Computed values

[r2SCAN+rVV10] tin telluride (space group R3m, #160): E_form = -0.28 eV atom⁻¹ [experiment: SnTe (NaCl structure (B1), Fm-3m): formation enthalpy -61.2 kJ/mol (298 K)]
[r2SCAN+rVV10, from the optical spectrum] Zr6MnBi2 (space group P-62m): free-carrier plasma energy = 2.01 eV
[DFT-r2SCAN] Ba3LaO4 (space group C2/m, #12): net magnetization = 0.00 μ_B/atom
[DFT-r2SCAN] Pd6GaAl (space group P4/mmm), (113) surface: work function Φ = 4.76 eV
[r2SCAN+U] marokite (CaMn2O4) (remark: with a line 98% as strong at 458 cm⁻¹): strongest IR peak position = 551 cm-1
[DFT-r2SCAN] Ni3Sn-type Sc3In: cell volume per atom = 23.1 Å³/atom [experiment: volume 23.13 Å³/atom (diffraction)]
[HSE06 with independent particles, at long wavelengths] Cs2TlMoF6 (space group Fm-3m): long-wavelength birefringence in the independent-particle approximation with HSE06 bands = 0.000, long-wavelength refractive index (HSE06-IPA) = 1.62
[DFT-r2SCAN] CoFeS4 (space group P21/c, #14): E_form = -0.47 eV atom⁻¹